Calculated properties

| compound | symmetry | case | theory | remark | result | expt. |
|---|---|---|---|---|---|---|
| HfFePt2 | P4/mmm | - | r²SCAN | - | net magnetization 0.53 μB/atom | - |
| Ba2HfZrO6 | Fm-3m | (001) biaxial strain, ε = -1% | BEEF-vdW | - | strain energy per atom 3.468 meV/atom; mean in-plane normal stress in the tension-positive convention -3.521 GPa | - |
| Cd2SeTe | I-42d | at 1.5 GPa | MS1 | - | theoretical minimum direct band gap 0.947 eV | - |
| CoIn | Pm-3m | at the lattice parameters of RhIn | r2SCAN+rVV10 | - | DOS within ~0.2 eV of EF 0.844 states/eV per atom; mean carrier speed at the Fermi energy 4.209 10⁵ m/s; spin polarization near the Fermi level -57.27 %; max. atomic spin moment ms 1.193 μ_B | - |
| germanium | R-3m | - | PBEsol | doubtful | DOS within ~0.4 eV of EF 0.527 states/eV per atom; maximum zone-centre phonon frequency ω_max of the modelled cell 180.8 cm^-1 | - |
| La2Pd2SiAs | P-6m2 | - | r²SCAN | - | volume 22.6 Å³/atom | - |
| Cu2ZnGeTeSe3 | P1 | - | r²SCAN | doubtful: the gap is so narrow that the bands may be inverted | conduction-band effective mass 0.05 m_e | - |
| AlB2-type HfB2 | P6/mmm | +1.5% biaxial strain in the (10-10) plane | PET-MAD-S 1.6 (machine-learned potential) | - | softest optical mode frequency at q = 0 (negative if unstable) 396.5 cm^-1 | - |
| Zr2SSeTe2 | P3m1 | - | r2SCAN+rVV10 | - | softest optical mode frequency at q = 0 (negative if unstable) 23.75 cm^-1 | - |
| KRbI2BrCl | P1 | - | PET-MAD-S 1.6 (machine-learned potential) | - | incompressibility 11 GPa | - |
| BaNi2As2 | P-3m1 | - | PET-OMat-S (machine-learned potential) | - | elastic tensor component C44 28.26 GPa; Poisson's ratio (Voigt–Reuss–Hill average) 0.324; longitudinal sound velocity vl (polycrystalline) 4.119 km s⁻¹; speed of sound (shear waves, polycrystal) 2.100 km s⁻¹; elastic Debye temperature θD 253.5 K | BaNi2As2 (C2/m): Debye temperature 250 K (from the low-temperature heat capacity) |
| KAlS2 | Ama2 | - | SG4 | - | enthalpy of formation -1.19 eV atom⁻¹ | - |
| caesium hexabromoniobate(V) | R-3m | - | HSE06 | - | theoretical bandgap 2.38 eV | - |
| Ca4CuZn | P4/mmm | at the lattice parameters of Ca4AuZn | MS2 | - | DOS within ~0.2 eV of EF 0.929 states/eV per atom | - |
| D022 TaPd3 | - | +3.6% uniaxial deformation along [100], cell otherwise fixed | v2-sregTM | - | DOS within ~0.2 eV of EF 0.385 states/eV per atom; mean carrier speed at the Fermi energy 5.072 10⁵ m/s | - |
| Hf4O | Pm-3m | - | r²SCAN | - | density 13.36 g/cm³; average nearest-neighbour interatomic distance 2.433 angstrom; lattice parameter a 4.494 angstrom; mean first-shell distance at the Hf site 2.867 angstrom | - |